Formula, Symmetry, System, experimental value, Theory, Volume [Å³ per atom]
Al3Bi2GaSb2, Fmm2, -2% uniaxial strain along [010], -, r2SCAN, 30.4
Ta4Au, I4/m, -, -, vdW-DF3-opt2, 17.7
smithsonite (ZnCO3), R-3c, -3% biaxial strain in the (11-20) plane, unstrained ZnCO3 (R-3c): volume 9.39 Å³/atom (diffraction), PBEsol, 9.0
Mg3NSb, Pm-3m, +1.6% biaxial strain in the (001) plane, -, vdW-DF-cx, 17.3
GaInTe2, P4/mmm, at 6 GPa, -, MACE-MPA-0 (machine-learned potential), 25.7
Mg4SSe3, Pm-3m, +0.8% uniaxial strain along [110], -, optPBE-vdW, 20.3
CsMgAgS2, Cmme, -3% biaxial strain in the (010) plane, -, HISS+SOC, 26.8
Ge2BiNbO6, R3, -, -, vdW-DF2, 17.4
ScRhCuSi, F-43m, -, -, r2SCAN, 14.2
AlIn5N6, Cmmm, -, -, PBEsol, 12.0
Al2O3S3Si2, P1, -, -, r2SCAN, 14.4
Mg2RaS3, Immm, -, -, PBEsol, 23.3
IrTi7, Pm-3, -, -, PET-MAD-S 1.6 (machine-learned potential), 16.4
PbSeSn4Te4, I4mm, +2% biaxial strain in the (100) plane, -, HSE06, 33.0
Al2GaN3, I-4m2, -1.5% uniaxial strain along [001], -, PET-OMat-S+D3(BJ) (machine-learned potential), 10.7
S2V, R3m, -, -, r2SCAN+D3(BJ), 17.4
Ca2OSnSr, P4/mmm, -, -, r2SCAN, 24.1
CaIrGa3, I4mm, -, -, r2SCAN+SOC, 19.3
NPdV3, Pm-3m, -, -, r2SCAN, 12.0
Mo4Ta, I4/m, -, -, PBEsol, 15.7
Cu4Ni, I4/m, +2.4% biaxial strain in the (001) plane, -, HSE06, 11.8
KS, P63/mmc, -, -, optPBE-vdW, 30.3
NbRh3V2, P4/mmm, -, -, r2SCAN, 14.1
Al4NP3, Amm2, -, -, PBEsol, 17.5